Fe3Ni2 in R-3m was studied in EAM (force field), where its volume equals 11.6 Å³ per atom.
Within PBEsol, Sc2In in P63/mmc is found to have a volume of 22.2 Å³ per atom.
In the lab, SiO2 (P3221) shows a volume of 12.58 Å³/atom (diffraction). alpha-quartz silica was studied in PBEsol, where its volume equals 12.8 Å³ per atom.
ordered Hf0.5Zr0.5Cl4 in P2 was studied in LDA, where its volume equals 24.3 Å³ per atom.
MnFeNi in P3m1 was studied in MACE-MPA-0 (machine-learned potential), where its volume equals 11.1 Å³ per atom.
Within PET-MAD-S 1.6+D3(BJ) (machine-learned potential), PbTiCl6 in R3 is found to have a volume of 27.6 Å³ per atom.
ordered Al0.25Ga0.75P in P-43m was studied in PBE, where its volume equals 21.2 Å³ per atom.
Measurements on Ge (Fd-3m) find a volume of 22.64 Å³/atom (298 K, diffraction). germanium-I was studied in r2SCAN, where its volume equals 22.9 Å³ per atom.
Within PET-OMat-S+D3(BJ) (machine-learned potential), Sc2In3AlN6 in P2/m is found to have a volume of 11.5 Å³ per atom.
Experiment gives La2GeI2 (P-3m1) a volume of 37.29 Å³/atom (diffraction). La2GeI2 in C2/m was studied in LDA, where its volume equals 35.5 Å³ per atom.
Within PBEsol, Sn2SiGeO8 in Cmmm is found to have a volume of 10.3 Å³ per atom.
Within PBEsol, MgCdZn2O4 in Amm2 is found to have a volume of 13.4 Å³ per atom.
HfZrSn2S4Se4 in C2/m was studied in r²SCAN+rVV10, where its volume equals 24.5 Å³ per atom.
GeSe2 (germanium diselenide) in P-3m1 was studied in optB86b-vdW, where its volume equals 23.0 Å³ per atom.
Sn2PbSi in R3m was studied in PET-OMat-S (machine-learned potential), where its volume equals 34.0 Å³ per atom.
Experiment gives C (Fd-3m) a volume of 5.67 Å³/atom (diffraction). C (carbon) in Fd-3m was studied in PET-OMAD-S (machine-learned potential), where its volume equals 5.6 Å³ per atom.
Within SevenNet-0+D3(BJ) (machine-learned potential), ordered Cd0.5Zn0.5Te in P3m1 is found to have a volume of 31.3 Å³ per atom.
ordered PtAl0.25Ga1.75 in P-43m was studied in PBEsol, where its volume equals 17.2 Å³ per atom.
Within PET-OMat-S (machine-learned potential), Hf2Ni2Al in P4/mbm is found to have a volume of 16.0 Å³ per atom.
ordered Zr0.5Ti0.5O2 in I-4m2 was studied in CHGNet 0.3.0 (machine-learned potential), where its volume equals 13.3 Å³ per atom.
Pb5S4Se in R-3m was studied in PBEsol, where its volume equals 26.2 Å³ per atom.
Experimentally, NaCuO2 (C2/m) has a volume of 11.44 Å³/atom (diffraction). NaCuO2 (sodium cuprate(III)) in C2/m was studied in LDA, where its volume equals 10.8 Å³ per atom.
Within PBEsol, Y3TiCd5Si6 in P31m is found to have a volume of 21.5 Å³ per atom.
GeBiSbTe4 in C2/m was studied in rev-vdW-DF2, where its volume equals 31.8 Å³ per atom.